First-principles data

With r²SCAN+rVV10, we obtain for triclinic CuP$_{4}$S$_{3}$Br (P-1) a volume of 23 Å³ per atom.
Calculations on rhombohedral As2 Au3 K2 Rb1 (R-3m) with r²SCAN+rVV10 yield a density of 6.89 g/cm³, an energy above competing phases of -14 meV/atom and a cohesive energy of 3.09 eV/atom.
With r²SCAN+rVV10, we obtain for orthorhombic Tl$_{2}$Te$_{2}$Br (Amm2) a width of the clear window above the lowest plasmon of 0.00 eV, a width of the hyperbolic range of photon energy of 2.07 eV, a chroma C* of 42, a lightness L* of 75, a redness a* of 8 and a yellowness b* of 41.
With DFT (r2SCAN), we obtain for L21 Co$_{2}$TiAl a Fermi velocity of 5.48 10⁵ m/s.
With r²SCAN, of the electrons alone, at long wavelengths, we obtain for orthorhombic BaNdO(BO$_{3}$) (Amm2) a refractive index of 1.870 and a birefringence of 0.039.
Calculations on LaAgNb4O12 (P1) with DFT (r2SCAN) yield an energy of formation of -2.8 eV per atom.
With DFT (r2SCAN), we obtain for orthorhombic Y$_{3}$Ni$_{4}$Ga$_{7}$ (Immm) a net moment of 0.0 μB per atom.
Calculations on trigonal LaAgCdAs$_{2}$ (P3m1) with r²SCAN+rVV10 yield a density of 7.06 g/cm³, an energy above competing phases of -12 meV/atom and a cohesive energy of 3.80 eV/atom.
With DFT (r2SCAN), we obtain for tetragonal ScTi$_{2}$N$_{3}$ (I4/mmm) a net moment of 0.0 μB per atom.
With DFT (r2SCAN), we obtain for TcIr3PtBe3 (P4mm) a net moment of 0.0 μB per atom.
Calculations on tetragonal CaRhN (P4$_{2}$/mmc) with DFT (r2SCAN) yield a net moment of 0.0 μB per atom.
Calculations on cubic Pt$_{4}$Cd$_{3}$Ge$_{5}$ (P-43m) with DFT-PBEsol yield a volume of 19 Å³ per atom.
With DFT-PBEsol, we obtain for tetragonal LaScGeH (I4/mmm) a density of 5.60 g/cm³ and a states at Fermi level of 0.41 per eV per atom.
With DFT (r2SCAN), we obtain for tetragonal FeRhIr$_{4}$ (P4/mmm) a density of 18.62 g/cm³, an energy above competing phases of 45 meV/atom, a cohesive energy of 6.48 eV/atom and a states at Fermi level of 0.86 per eV per atom.
Calculations on tetragonal NdAgSb$_{2}$ (P4/nmm) with r²SCAN+rVV10 yield a density of 8.11 g/cm³, an energy above competing phases of -68 meV/atom and a states at Fermi level of 0.21 per eV per atom.
Calculations on beta-ZnMoO$_{4}$ with DFT (r2SCAN) (remark: without LO-TO splitting) yield a top optical phonon of 879 cm⁻¹. Measurements on ZnMoO4 (P2/c) find a highest zone-centre phonon of 878 cm⁻¹ (powder, FT-Raman).